DFT results

Sr5N2Se2 [C2/m, #12], -3% biaxial strain in the (001) plane by HSE06 -> length of lattice vector a 13.80 angstrom, b 4.882 angstrom, lattice constant c 8.127 angstrom, calculated density 4.519 g/cm³, average nearest-neighbor distance 2.644 angstrom, shortest Se–neighbor distance in the first coordination shell 2.996 angstrom
KTlO [C2/m, #12], -2.4% uniaxial strain along [010] by PBEsol -> length of lattice vector a 12.94 angstrom, b 3.518 angstrom, lattice constant c 6.279 angstrom, calculated density 6.328 g/cm³, average nearest-neighbor distance 2.449 angstrom, shortest Tl–neighbor distance in the first coordination shell 2.357 angstrom [experiment: KTlO (C2/m): a = 12.87, b = 3.621, c = 6.286 Å (structure determination, on the paper's own axes)]
Pb3Ti2SnO9 [Cm, #8], -4.5% uniaxial strain along [001] by r2SCAN -> length of lattice vector a 10.06 angstrom, b 5.705 angstrom, lattice constant c 6.631 angstrom, calculated density 8.556 g/cm³, average nearest-neighbor distance 2.032 angstrom, shortest Sn–neighbor distance in the first coordination shell 1.996 angstrom
LaFeSi3 [I4mm], -1.5% uniaxial strain along [110] by r2SCAN -> length of lattice vector a 4.139 angstrom, lattice constant c 9.801 angstrom, calculated density 5.519 g/cm³, average nearest-neighbor distance 2.412 angstrom, shortest Fe–neighbor distance in the first coordination shell 2.256 angstrom, first-shell Fe bond distance (max.) 2.280 angstrom
ordered Hf0.5Zr0.5Ag4 [C2/m, #12], +2.4% uniaxial strain along [100] by r2SCAN -> length of lattice vector a 5.239 angstrom, b 14.52 angstrom, lattice constant c 5.147 angstrom, calculated density 10.36 g/cm³, average nearest-neighbor distance 2.872 angstrom, shortest Zr–neighbor distance in the first coordination shell 2.905 angstrom
FeGe2F6 [P-1], -2% biaxial strain in the (001) plane by r²SCAN+rVV10 -> length of lattice vector a 4.917 angstrom, b 4.942 angstrom, lattice constant c 5.892 angstrom, calculated density 3.972 g/cm³, average nearest-neighbor distance 1.885 angstrom, shortest Fe–neighbor distance in the first coordination shell 2.018 angstrom
Hg7In [Fm-3m, #225] by r2SCAN -> length of lattice vector a 9.485 angstrom, calculated density 11.82 g/cm³, average nearest-neighbor distance 3.353 angstrom
RuO4 [C2/c] by r²SCAN+D3(BJ) -> length of lattice vector a 9.142 angstrom, b 4.307 angstrom, lattice constant c 8.270 angstrom, calculated density 3.767 g/cm³, conventional-cell β 116.7 ° [experiment: density 3.29 g/cm³ (monoclinic, relative density)]
C14H10 [P21], at 3 GPa by r²SCAN+D3(BJ) -> length of lattice vector a 7.802 angstrom, b 5.608 angstrom, lattice constant c 8.907 angstrom, calculated density 1.526 g/cm³, average nearest-neighbor distance 1.133 angstrom, shortest H–neighbor distance in the first coordination shell 1.076 angstrom [experiment: C14H10 (P21): a = 8.474, b = 6.172, c = 9.48 Å (299 K, X-ray diffraction, on the paper's own axes)]
B2O3-I, +3% uniaxial strain along [0001] by r2SCAN -> length of lattice vector a 4.341 angstrom, lattice constant c 8.606 angstrom, calculated density 2.470 g/cm³, average nearest-neighbor distance 1.367 angstrom, shortest B–neighbor distance in the first coordination shell 1.365 angstrom, first-shell B bond distance (max.) 1.374 angstrom [experiment: unstrained B2O3 (B2O3-I (hexagonal), P3121): density 2.56 g/cm³; unstrained B2O3 (hexagonal, P3121): a = 4.33, c = 8.32 Å]
La2Zr2O7 [C2/m, #12] by HSE06 -> length of lattice vector a 7.124 angstrom, b 10.10 angstrom, lattice constant c 5.657 angstrom, calculated density 4.758 g/cm³, average nearest-neighbor distance 2.054 angstrom, conventional-cell β 100.9 ° [experiment: La2Zr2O7 (Fd-3m): density 5940 kg/m³, or 5.94 g/cm³]
C6H9N3S2 [P2_1, #4], at 1 GPa by rVV10 -> length of lattice vector a 5.918 angstrom, b 6.905 angstrom, lattice constant c 10.18 angstrom, calculated density 1.496 g/cm³, average nearest-neighbor distance 1.185 angstrom, shortest C–neighbor distance in the first coordination shell 1.084 angstrom